First-principles data

chalcopyrite BeSnAs2 [I-42d] by SCAN+rVV10 -> atomic volume 22.0 Å³ per atom
tetragonal Cd2RuTa3 [P4/mmm] by r2SCAN -> atomic volume 17.9 Å³ per atom
Mo, +0.8% (110) biaxial strain by r2SCAN -> atomic volume 15.8 Å³ per atom [experiment: unstrained Mo (Im-3m): volume = 15.58 Å³/atom (diffraction)]
tetragonal SnNbSc [P4/nmm] by HSE06 -> atomic volume 21.5 Å³ per atom
In2Ga2P3As [Cmm2] by LDA -> atomic volume 22.8 Å³ per atom
orthorhombic In3Ag6Nb2Ta [Cmmm] by r2SCAN -> atomic volume 18.5 Å³ per atom
rhombohedral ZnBeS2 [R3m], -0.8% (0001) biaxial strain by r2SCAN -> atomic volume 16.8 Å³ per atom
BaCdIn3 [I-4m2] by r2SCAN -> atomic volume 29.4 Å³ per atom
Be5NbO6 [C2/m] by PBEsol -> atomic volume 7.6 Å³ per atom
trigonal HgMnMg2Te4 [P3m1] by r2SCAN+rVV10 (remark: not the ground state) -> atomic volume 33.3 Å³ per atom
tetragonal SnIn2Cu2Sb [P-4m2] by HSE06 -> atomic volume 22.1 Å³ per atom
trigonal Sn6SiC [P3m1] by r2SCAN -> atomic volume 28.3 Å³ per atom
rock-salt ScP by BLYP -> atomic volume 19.6 Å³ per atom [experiment: volume = 18.74 Å³/atom (diffraction)]
hexagonal Hf2GeN [P6_3/mmc] by LAK -> atomic volume 15.5 Å³ per atom
tetragonal CaBa4Te5 [I4/mmm] by HSE06 -> atomic volume 41.7 Å³ per atom
rhombohedral Ba4TeSe3 [R-3m] by PET-OMat-S+D3(BJ) (machine-learned potential) -> atomic volume 37.7 Å³ per atom
tetragonal Ni2CoSc3 [P4/mmm] by BEEF-vdW -> atomic volume 15.8 Å³ per atom
monoclinic VTiSi2C4 [Pm] by PET-MAD-S 1.6 (machine-learned potential) -> atomic volume 11.3 Å³ per atom
Bi8Te3S9 [Pm] by HSE06+D3(BJ) -> atomic volume 25.8 Å³ per atom
tetragonal CdAg2Se4 [I4_1/a] by HSE06 (remark: doubtful: the cell's symmetry or starting geometry may have kept it from a lower structure) -> atomic volume 23.2 Å³ per atom
white tin (Sn), ε_[001] = +1%, uniaxial by r2SCAN -> atomic volume 27.7 Å³ per atom [experiment: unstrained Sn (I41/amd): volume = 27.06 Å³/atom (298 K, diffraction)]
rhombohedral Ca2RbO6At [R-3] by HISS+SOC -> atomic volume 16.5 Å³ per atom
tetragonal CdMgS2 [P-4m2], -1.2% (001) biaxial strain by PBEsol+D3(BJ) -> atomic volume 23.1 Å³ per atom
orthorhombic PdY [Cmcm] by HSE06 -> atomic volume 22.4 Å³ per atom